Calculated properties

According to rev-vdW-DF2, a 2D sheet of CaH₄ZnO₄ (biaxial strain ε_∥ = -0.5%) has a computed bandgap of 3.39 eV.
At the DFT-PBE level, HfSnO₄ in Cmmm, no. 65 (under biaxial strain of +1.6% in the (001) plane) shows a volume of 13.0 A^3/atom.
According to DFT-PBEsol, Ti₃VO₆ in Pm, no. 6 (uniaxial strain ∥ [010]: +1%) has a density of states N(E) averaged over approximately E_F ± 0.2 eV of 0.448 states/eV per atom, a near-E_F spin polarization of -2.25 %, a largest local magnetic moment (spin contribution) of 0.241 Bohr magnetons, a strain energy per atom of 0.824 meV/atom and an axial stress under uniaxial loading (tensile positive) of 2.786 GPa.
According to DFT-PBE, CuSnO₂ in Imma, no. 74 (remark: not the ground state) has a volume of 19.0 A^3/atom.
At the DFT-PBEsol level, a 2D sheet of NiO (uniaxially strained in-plane by +1.2%, normal to a shortest lattice vector) shows a density of states N(E) averaged over approximately E_F ± 0.2 eV of 0.701 states/eV per atom, a near-E_F spin polarization of -39.42 %, a largest local magnetic moment (spin contribution) of 0.862 Bohr magnetons, a strain energy per atom of 1.690 meV/atom and an in-plane uniaxial stress (+ tensile, − compressive) of 1.319 N/m.
According to DFT-PBE, AgCl in F4̄3m, no. 216 has a computed smallest direct gap of 1.289 eV. Experimentally, AgCl (Fm-3m) has a smallest direct gap of 5.15 eV (single crystal, direct transition at zone centre).
At the DFT-PBE level, Al₃PAsSb in Cm, no. 8 shows an effective mass of electrons of 0.34 m₀.
According to DFT (r2SCAN), TiW in Cmmm, no. 65 (remark: without LO-TO splitting) has a highest Γ-point phonon frequency of 238 1/cm.
At the PET-MAD-S 1.6 (machine-learned potential) level, ZrRuSi in P6̄2m, no. 189 (under biaxial strain of +1% in the (112̄0) plane) shows a volume of 16.1 A^3/atom. In experiments on unstrained ZrRuSi (P-62m), the volume is 15.78 Å³/atom (diffraction).
According to DFT-PBE, Ge₃Si₃N₈ in Imm2, no. 44 (under biaxial strain of +2.25% in the (100) plane) has a hole conductivity effective mass (directional harmonic mean) of 0.783 m₀, a strain energy per atom of 17.18 meV/atom and a mean in-plane stress σ_∥ (positive = tensile) of 12.76 GPa.
At the SCAN level, HfO₂ in P4₂/nmc, no. 137 (under biaxial strain of -0.5% in the (001) plane) shows a strain energy per atom of 1.362 meV/atom and a mean in-plane stress σ_∥ (positive = tensile) of -3.248 GPa.
According to DFT (LDA), InB3N2P2 in P3m1 has a volume of 12.6 A^3/atom.
At the PET-OMAD-S (machine-learned potential) level, CaZn₂N₂ in P3̄m1, no. 164 shows a formation energy of -0.51 eV atom⁻¹.
According to hybrid DFT (HSE06), KBe₂BO₃F₂ in R3̄c, no. 167 has a computed smallest direct gap of 8.059 eV. Experimentally, KBe2BO3F2 (R32) has an optical gap of 9.7 eV (7 K, lowest).
According to DFT-PBEsol, Mg₄Zn₃O₇ in Cm, no. 8 (uniaxial strain ∥ [001]: +3%) has a longest Mg bond length in the first coordination shell of 2.133 angstrom and a mean transverse strain ε_trans of -0.618 %.
According to PET-OMAD-S (machine-learned potential), In₂PAs in P4̄m2, no. 115 (under biaxial strain of +3% in the (001) plane, other dimensions fixed) (remark: without LO-TO splitting) has a highest Γ-point phonon frequency of 272 1/cm.